Computed values

Calculations on tetragonal SrCaO$_2$ (strontium calcium oxide) (space group P4/nmm, tetragonal) ((2+2) SL) with hybrid DFT (HSE06) yield a computed band gap of 4.9 eV.

Calculations on rhombohedral Sc$_4$Zn$_3$Mg intermetallic (space group R-3m, rhombohedral) (with the lattice vectors of Sc$_4$Zn$_3$Al) with DFT (r2SCAN) yield a density of states within about 0.2 eV of the Fermi level of 0.773 states/eV per atom.

With DFT (PBEsol), we obtain for monoclinic Pt$_5$Zn intermetallic (space group C2/m, monoclinic) an elastic Debye temperature of 278.2 K.

With DFT (PBEsol), we obtain for CaCo2Si2 (space group I4/mmm) (+2% uniaxial strain along [110]) a volume of 15 Å³/atom.

With v2-sregTM, we obtain for hexagonal Hf$_3$Co$_2$In$_3$ intermetallic (space group P-62m, hexagonal) a computed band gap of 0.0 eV.

Calculations on orthorhombic Ga$_3$In$_2$P$_3$Se$_3$ (space group Pmm2, orthorhombic) with HISS yield a computed band gap of 1.8 eV.

With DFT-LDA, we obtain for tetragonal Ni$_4$CaGeP$_2$ (space group P4/mmm, tetragonal) a volume of 13 Å³/atom.

With mBEEF, we obtain for tetragonal BaPdGaSi$_2$ (barium palladium gallium silicide) (space group I4mm, tetragonal) a formation energy of -0.5 eV/atom.

With hybrid DFT (HSE06), we obtain for orthorhombic Sb$_2$SiO$_5$ (space group Cmc2$_1$, orthorhombic) (remark: doubtful: it relaxed to a cell whose proportions differ from the given one's by over 8%) a computed smallest direct gap of 4.429 eV and a hole mass (harmonic mean over directions) of 3.261 m_e.

With DFT (PBEsol), we obtain for kesterite-type ZnCu$_2$GeTe$_4$ (+2% strain applied along the [100] axis) a volume of 27 Å³/atom.

Calculations on cubic Au$_3$NbTe$_4$ (gold niobium telluride) (space group P-43m, cubic) (-1% (110) biaxial strain) with DFT (r2SCAN) yield a volume of 31 Å³/atom.

Calculations on tetragonal Zn$_2$STe (space group P-4m2, tetragonal) with DFT (r2SCAN) yield a computed band gap of 1.4 eV. As measured, ZnS0.5Te0.5 (alloy) has a band gap of 2.36 eV.

With PET-OMAD-S (machine-learned potential), we obtain for Al2NP (space group P-4m2) a shear modulus (Hill average) of 65.60 GPa, a Young's modulus (Hill average) of 167.1 GPa, an elastic constant C11 of 230.5 GPa, an elastic constant C12 of 44.23 GPa, an elastic constant C13 of 96.07 GPa and an elastic constant C33 of 175.9 GPa.

With GFN1-xTB (tight binding), we obtain for rhombohedral CGe$_2$Si$_2$ (space group R3m, rhombohedral) a volume of 18 Å³/atom.

With LAK, we obtain for rocksalt ScN (+1.5% (110) biaxial strain) an energy relative to the unstrained cell of 7.842 meV/atom and a mean in-plane stress, positive in tension of 7.076 GPa.

Calculations on rhombohedral Cu$_2$TeF$_6$ (space group R-3, rhombohedral) with PET-MAD-S 1.6+D3(BJ) (machine-learned potential) yield a formation energy of -1.6 eV/atom.

Calculations on monoclinic HfTaTi$_2$N$_2$ (hafnium tantalum titanium nitride) (space group Pm, monoclinic) with DFT (r2SCAN) yield a volume of 13 Å³/atom.

With DFT-LDA, we obtain for cubic K$_2$TiTaO$_6$ (potassium titanium tantalum oxide) (space group Fm-3m, cubic) a volume of 12 Å³/atom.

With hybrid DFT (HSE06), we obtain for rhombohedral Be$_2$Cd$_3$Se$_5$ (beryllium cadmium selenide) (space group R3m, rhombohedral) a computed band gap of 1.9 eV.

Calculations on vacancy-ordered double perovskite PtRb$_2$Cl$_6$ (space group Fm-3m, cubic) with DFT (PBEsol) yield a lowest optical phonon at the zone centre (negative if imaginary) of 44.99 cm⁻¹.

With DFT-LDA, we obtain for trigonal CsRb$_2$Br$_3$ (cesium rubidium bromide) (space group P-3m1, trigonal) a bulk modulus of 19 GPa.

With rVV10, we obtain for CuSeO3 (space group P-1) (at 4 GPa) (remark: not the ground state) a net magnetic moment of 0.2 μB/atom. When CuSeO3 (Pnma) at ambient pressure is measured, the saturation moment per atom is 0.14 μB (powder, magnetometry).

Calculations on rhombohedral CuScAl$_4$O$_8$ (copper scandium aluminum oxide) (space group R3m, rhombohedral) with r2SCAN+D3(BJ) yield a volume of 10 Å³/atom.

Calculations on cubic MnRuNiAl intermetallic (space group F-43m, cubic) (+0.75% strain applied along the [001] axis) with DFT (r2SCAN) yield a volume of 13 Å³/atom.

Calculations on monoclinic Cd$_2$Pb$_2$S$_3$Te (space group Pm, monoclinic) with DFT-LDA yield a hole mass (harmonic mean over directions) of 0.425 m_e, a shear modulus (Hill average) of 11.09 GPa, a Young's modulus (Hill average) of 30.28 GPa, a Poisson's ratio (Hill average) of 0.365 and a longitudinal speed of sound in a polycrystal of 2.864 km/s.

Calculations on tetragonal Ba$_2$ScAgO$_4$ (barium scandium silver oxide) (space group P4/mmm, tetragonal) with DFT (PBEsol) yield a mean electron effective mass of 1.66 m_e.

With DFT (r2SCAN), we obtain for tetragonal RbMgTlF$_4$ (rubidium magnesium thallium fluoride) (space group I4mm, tetragonal) (+1.2% (001) biaxial strain) a strain normal to the (001) plane of -0.960 %.

Calculations on orthorhombic Si$_2$Se$_3$S (space group Fmm2, orthorhombic) with HISS (remark: doubtful: it relaxed to a cell whose proportions differ from the given one's by over 8%) yield a computed band gap of 0.0 eV.

With PET-OMAD-S (machine-learned potential), we obtain for AgBiSF2 (space group Cmcm) (remark: without LO-TO splitting) a highest zone-center phonon frequency of 387 cm-1.

Calculations on orthorhombic Lu$_2$AlSi$_2$ (lutetium aluminum silicide) (space group Immm, orthorhombic) with DFT (r2SCAN) yield a density of states within about 0.2 eV of the Fermi level of 0.429 states/eV per atom, a Drude plasma energy (mean over directions) of 4.535 eV and a resistivity times mean free path, ρλ (mean over directions) of 14.93 10⁻¹⁶ Ω m².

Calculations on GeSi5 (space group P2/m) with DFT (PBEsol) yield a volume of 20 Å³/atom.

Calculations on orthorhombic CdHgZn$_3$S$_5$ (cadmium mercury zinc sulfide) (space group Imm2, orthorhombic) with DFT (PBEsol) yield a hole mass (harmonic mean over directions) of 0.290 m_e, a shear modulus (Hill average) of 25.53 GPa, a Young's modulus (Hill average) of 68.38 GPa, a Poisson's ratio (Hill average) of 0.339 and a longitudinal speed of sound in a polycrystal of 4.493 km/s.